Relaxed structures from a DFT study of Hf on B's site in BAs (F-43m); Hf relaxed off the site, like an interstitial beside a vacancy

They can include metastable forms, forms that only their symmetry keeps from distorting, and reference structures, such as a clean host or a free molecule. Many lattices were held, and may come from another functional.

A supercell with the defect (32 As, 31 B and 1 Hf atoms, charge -1), relaxed in r2SCAN:
64
Lattice="0 9.573 0 -9.573 0 0 0 0 9.573" pbc="T T T"
B -4.792 4.79 0
Hf -1.145 1.144 1.096
As -3.798 1.105 1.235
As -8.243 1.207 1.198
As -5.977 3.616 1.188
As -1.101 3.792 1.247
As -8.345 6.001 1.179
As -3.617 5.975 1.188
As -1.206 8.24 1.195
As -6.004 8.343 1.178
B -7.14 0 2.402
B -4.831 2.41 2.404
B -9.496 2.551 2.445
B -7.173 4.799 2.386
B -2.412 4.827 2.405
B -0.002 7.138 2.402
B -4.799 7.173 2.385
B -2.553 9.498 2.434
As -5.98 1.19 3.608
As -8.336 3.631 3.646
As -3.589 3.586 3.572
As -5.984 5.983 3.589
As -1.192 5.978 3.608
As -3.631 8.338 3.642
As -8.378 8.376 3.569
As -1.179 1.184 3.694
B -7.16 2.381 4.802
B -2.405 2.403 4.8
B -9.572 4.804 4.794
B -4.78 4.778 4.78
B -7.184 7.182 4.783
B -2.383 7.159 4.799
B -9.551 9.55 4.809
B -4.806 9.57 4.793
As -8.352 1.188 5.984
As -3.613 1.184 5.968
As -5.973 3.583 5.989
As -1.187 3.61 5.969
As -8.382 5.992 5.988
As -3.585 5.971 5.988
As -1.19 8.349 5.982
As -5.994 8.38 5.987
B -9.563 2.414 7.115
B -2.418 9.558 7.113
B -4.785 2.381 7.181
B -7.176 4.787 7.176
B -2.383 4.782 7.182
B -9.539 7.193 7.186
B -4.79 7.173 7.175
B -7.196 9.536 7.185
As -1.167 1.161 8.167
As -6 1.184 8.352
As -8.374 3.584 8.364
As -3.61 3.607 8.371
As -5.985 5.982 8.38
As -1.186 5.995 8.354
As -8.42 8.418 8.424
As -3.587 8.37 8.363
B -2.44 2.414 9.47
B -9.526 4.841 9.538
B -7.183 7.18 9.535
B -4.847 9.523 9.534
B -7.138 2.421 9.571
B -2.422 7.136 9.571

A supercell with the defect (108 As, 107 B and 1 Hf atoms, charge -1), relaxed in r2SCAN:
216
Lattice="0 14.3596 0 -14.3596 0 0 0 0 14.3596" pbc="T T T"
B -11.909 2.433 0.006
B -9.553 4.806 -0.001
B -4.803 4.799 0
B -2.389 7.181 -0.001
Hf -1.146 1.168 1.106
As -3.833 1.134 1.162
As -13.026 1.242 1.224
As -8.382 1.193 1.191
As -10.733 3.619 1.196
As -6.008 3.606 1.191
As -13.12 6.018 1.199
As -8.372 5.998 1.194
As -3.595 5.99 1.193
As -10.754 8.386 1.194
As -5.99 8.371 1.193
As -1.191 8.378 1.194
As -3.611 10.743 1.188
As -13.147 10.767 1.184
As -8.386 10.755 1.191
As -1.197 13.018 1.181
As -6.025 13.122 1.183
As -10.77 13.153 1.185
As -1.057 3.772 1.299
B -11.917 0.009 2.416
B -9.562 2.399 2.395
B -4.844 2.411 2.398
B -11.927 4.815 2.399
B -7.19 4.799 2.391
B -2.396 4.826 2.415
B -14.35 7.187 2.394
B -9.562 7.193 2.391
B -4.788 7.184 2.391
B -11.959 9.573 2.386
B -7.182 9.571 2.388
B -2.394 9.568 2.391
B 0 11.92 2.407
B -9.574 11.964 2.384
B -4.803 11.951 2.384
B -2.552 14.296 2.379
B -7.189 14.352 2.386
B -14.244 2.547 2.524
As -10.739 1.196 3.612
As -6.005 1.194 3.599
As -8.374 3.595 3.593
As -3.588 3.581 3.572
As -10.746 6.001 3.598
As -5.98 5.982 3.586
As -1.19 6.007 3.61
As -13.155 8.381 3.591
As -8.37 8.38 3.59
As -3.589 8.376 3.59
As -1.191 10.749 3.602
As -10.768 10.77 3.585
As -5.989 10.762 3.588
As -3.629 13.145 3.619
As -13.159 13.164 3.573
As -8.38 13.158 3.588
As -1.124 1.235 3.719
As -13.087 3.658 3.676
B -9.558 0 4.798
B -4.808 0.002 4.798
B -11.92 2.397 4.823
B -7.188 2.394 4.793
B -2.401 2.409 4.811
B -14.35 4.819 4.818
B -9.562 4.792 4.792
B -4.781 4.779 4.776
B -11.959 7.187 4.79
B -7.173 7.18 4.785
B -2.39 7.194 4.797
B -14.358 9.564 4.797
B -9.57 9.575 4.783
B -4.784 9.573 4.783
B -11.963 11.97 4.779
B -7.181 11.964 4.783
B -2.384 11.959 4.79
B -14.314 14.348 4.822
As -13.133 1.2 6.006
As -8.374 1.195 5.992
As -3.598 1.193 5.99
As -10.743 3.595 6.007
As -5.981 3.588 5.979
As -1.19 3.604 5.997
As -13.154 6.002 6.003
As -8.368 5.986 5.986
As -3.586 5.981 5.978
As -10.764 8.381 5.985
As -5.979 8.375 5.981
As -1.192 8.377 5.992
As -13.159 10.77 5.98
As -8.376 10.768 5.981
As -3.587 10.765 5.983
As -10.765 13.161 5.982
As -5.994 13.161 5.988
As -1.191 13.158 5.99
B -2.391 -0.001 7.178
B -14.353 2.394 7.183
B -9.559 2.392 7.193
B -4.791 2.393 7.179
B -11.959 4.79 7.187
B -7.174 4.786 7.179
B -2.392 4.794 7.184
B -14.356 7.189 7.186
B -9.569 7.181 7.179
B -4.783 7.176 7.175
B -11.962 9.576 7.179
B -7.178 9.571 7.175
B -2.39 9.569 7.178
B -14.353 11.962 7.181
B -9.572 11.964 7.177
B -4.787 11.964 7.174
B -11.95 14.356 7.19
B -7.185 14.356 7.177
As -10.76 1.193 8.379
As -5.995 1.193 8.365
As -1.194 1.193 8.376
As -13.157 3.591 8.379
As -8.37 3.589 8.38
As -3.59 3.589 8.373
As -10.764 5.985 8.381
As -5.979 5.981 8.375
As -1.193 5.992 8.373
As -13.159 8.377 8.377
As -8.374 8.376 8.375
As -3.587 8.372 8.373
As -10.77 10.771 8.377
As -5.983 10.766 8.372
As -1.194 10.759 8.369
As -13.158 13.16 8.378
As -8.377 13.161 8.371
As -3.592 13.157 8.369
B -4.808 14.357 9.546
B -11.961 2.386 9.569
B -7.183 2.39 9.567
B -2.397 2.392 9.564
B -9.57 4.784 9.573
B -4.785 4.783 9.572
B -0.001 4.8 9.559
B -11.962 7.181 9.574
B -7.178 7.177 9.569
B -2.39 7.178 9.571
B -14.351 9.566 9.566
B -9.573 9.572 9.57
B -4.786 9.567 9.566
B -11.965 11.964 9.575
B -7.183 11.96 9.565
B -2.39 11.95 9.553
B -9.571 14.349 9.562
B 0.001 14.354 9.571
As -3.62 1.185 10.734
As -1.193 3.605 10.746
As -1.194 13.13 10.748
As -13.15 1.185 10.767
As -8.388 1.19 10.755
As -10.769 3.585 10.768
As -5.992 3.586 10.759
As -13.16 5.982 10.768
As -8.376 5.981 10.767
As -3.586 5.981 10.768
As -10.769 8.377 10.769
As -5.982 8.372 10.764
As -1.193 8.373 10.764
As -13.168 10.765 10.766
As -8.38 10.767 10.766
As -3.589 10.76 10.76
As -10.77 13.167 10.766
As -5.991 13.157 10.758
B -4.806 2.387 11.945
B -0.005 2.412 11.913
B -2.436 14.326 11.88
B -7.205 14.351 11.941
B -9.574 2.387 11.962
B -11.965 4.782 11.966
B -7.18 4.785 11.962
B -2.384 4.785 11.964
B -14.353 7.182 11.964
B -9.57 7.179 11.961
B -4.786 7.177 11.963
B -11.963 9.576 11.962
B -7.182 9.566 11.957
B -2.39 9.565 11.959
B -14.329 11.966 11.965
B -9.58 11.961 11.959
B -4.794 11.954 11.954
B -11.973 14.325 11.971
As -1.223 1.156 12.959
As -6.02 1.184 13.126
As -3.632 3.61 13.144
As -1.191 10.763 13.145
As -3.598 13.143 13.142
As -10.771 1.188 13.154
As -13.161 3.579 13.162
As -8.379 3.59 13.157
As -10.764 5.985 13.16
As -5.991 5.988 13.159
As -1.189 5.987 13.162
As -13.156 8.38 13.161
As -8.373 8.37 13.159
As -3.59 8.372 13.158
As -10.765 10.763 13.166
As -5.991 10.758 13.156
As -13.203 13.194 13.201
As -8.388 13.154 13.154
B -2.584 2.301 14.222
B -9.564 9.564 14.349
B -7.207 11.94 14.348
B -11.966 11.966 14.322
B -4.881 14.289 14.298
B -7.189 2.389 14.35
B -14.294 4.839 14.351
B -11.94 7.201 14.357
B -7.179 7.181 14.356
B -14.356 9.574 14.355
B -4.801 9.555 14.356
B -2.425 11.913 14.35
B -9.575 14.357 14.355

A supercell with the defect (32 As, 31 B and 1 Hf atoms, charge -1), relaxed in HSE06 with r2SCAN's correction to the forces for the k-mesh:
64
Lattice="0 9.5368 0 -9.5368 0 0 0 0 9.5368" pbc="T T T"
Hf -1.13 1.138 1.069
As -3.766 1.091 1.239
As -8.205 1.196 1.186
As -5.951 3.6 1.18
As -1.095 3.782 1.24
As -8.313 5.976 1.169
As -3.603 5.95 1.18
As -1.212 8.213 1.202
As -5.976 8.308 1.171
B -4.802 2.403 2.389
B -9.463 2.54 2.422
B -7.146 4.777 2.373
B -2.402 4.809 2.39
B -9.534 7.109 2.39
B -4.777 7.143 2.373
B -7.107 9.534 2.387
B -2.532 9.459 2.448
As -5.953 1.183 3.587
As -8.304 3.609 3.629
As -3.572 3.572 3.556
As -5.961 5.956 3.573
As -1.186 5.95 3.59
As -8.344 8.343 3.55
As -3.619 8.295 3.635
As -1.187 1.163 3.667
B -7.127 2.37 4.777
B -2.392 2.395 4.775
B -9.531 4.785 4.769
B -4.758 4.759 4.759
B -2.37 7.126 4.779
B -7.154 7.154 4.76
B -9.513 9.51 4.783
B -4.785 9.532 4.77
As -3.597 1.178 5.94
As -1.18 3.597 5.941
As -8.318 1.182 5.955
As -5.948 3.566 5.963
As -3.571 5.945 5.965
As -8.349 5.967 5.962
As -5.97 8.346 5.963
As -1.183 8.311 5.956
B -9.519 2.411 7.076
B -4.76 2.372 7.149
B -7.145 4.768 7.143
B -4.767 7.146 7.143
B -2.408 9.516 7.074
B -2.371 4.765 7.151
B -9.499 7.166 7.154
B -7.164 9.502 7.155
As -1.17 1.163 8.115
As -5.971 1.179 8.32
As -8.34 3.568 8.328
As -3.595 3.594 8.336
As -5.961 5.957 8.345
As -1.179 5.974 8.32
As -3.569 8.337 8.327
As -8.387 8.389 8.394
B -2.404 2.415 9.414
B -7.105 2.414 9.528
B -9.486 4.825 9.492
B -4.771 4.773 9.53
B -2.411 7.11 9.529
B -7.15 7.152 9.495
B -4.817 9.486 9.497

A supercell with the defect (32 As, 31 B and 1 Hf atoms, charge -1), relaxed in PBEsol with r2SCAN's correction to the forces for the k-mesh:
64
Lattice="0 9.5552 0 -9.5552 0 0 0 0 9.5552" pbc="T T T"
As -8.237 1.131 1.137
As -3.745 1.28 1.055
As -1.222 3.749 1.111
Hf -1.205 1.128 1.161
As -5.971 3.593 1.174
As -8.329 5.971 1.181
As -3.604 5.971 1.179
As -1.129 8.187 1.156
As -5.974 8.352 1.177
B -4.799 2.396 2.376
B -7.156 4.774 2.368
B -2.401 4.814 2.396
B -9.533 7.102 2.41
B -4.775 7.168 2.367
B -7.127 9.551 2.398
B -9.515 2.416 2.46
B -2.266 9.402 2.601
As -5.964 1.181 3.588
As -8.355 3.604 3.59
As -3.567 3.558 3.566
As -5.965 5.965 3.565
As -1.189 5.961 3.602
As -8.347 8.341 3.577
As -3.604 8.33 3.622
As -1.18 1.117 3.813
B -4.781 0.001 4.784
B -7.17 2.375 4.763
B -2.402 2.392 4.819
B -4.763 4.769 4.757
B 0.001 4.777 4.776
B -7.156 7.154 4.774
B -2.384 7.154 4.789
B -9.489 9.498 4.851
As -5.981 3.582 5.946
As -8.321 1.176 5.99
As -3.608 1.184 5.964
As -1.194 3.6 5.963
As -8.366 5.969 5.97
As -3.586 5.971 5.962
As -1.179 8.327 5.989
As -5.978 8.362 5.973
B -9.552 2.407 7.119
B -4.8 2.382 7.132
B -2.384 4.794 7.138
B -2.395 9.554 7.116
B -7.162 4.78 7.157
B -9.521 7.17 7.167
B -4.771 7.171 7.156
B -7.172 9.518 7.171
As -1.18 1.2 8.235
As -5.991 1.184 8.318
As -8.358 3.573 8.346
As -3.651 3.647 8.293
As -1.19 5.983 8.32
As -5.986 5.992 8.358
As -8.434 8.416 8.409
As -3.563 8.361 8.359
B -2.455 2.546 9.436
B -7.131 2.393 9.536
B -9.527 4.822 9.5
B -4.8 4.8 9.545
B -2.397 7.124 9.549
B -7.182 7.189 9.519
B -4.81 9.55 9.496
